First-principles data

Mn2FeGa3 (space group P4/mmm) by DFT-r2SCAN => cell volume per atom 13.7 Å3/atom
Cs5Ge3 (space group C2) by DFT-r2SCAN => cell volume per atom 60.0 Å3/atom
LiSrCaMg2AlN4 (space group C2/m) by DFT-r2SCAN => cell volume per atom 12.9 Å3/atom
Na2LiBiO4 (space group P2/c) by r2SCAN+rVV10 => cell volume per atom 11.9 Å3/atom
ZrTiSe4 (space group P2/m) by vdW-DF3-opt2 => cell volume per atom 23.0 Å3/atom; vs experiment: volume = 23.13 Å³/atom (diffraction)
SiB12C2 (space group Cm) by DFT-r2SCAN => cell volume per atom 7.6 Å3/atom
SrBe2WN4 (space group P31c) by DFT-r2SCAN => cell volume per atom 13.3 Å3/atom
HgGa2O4 (space group C2/m) by DFT-r2SCAN => cell volume per atom 12.0 Å3/atom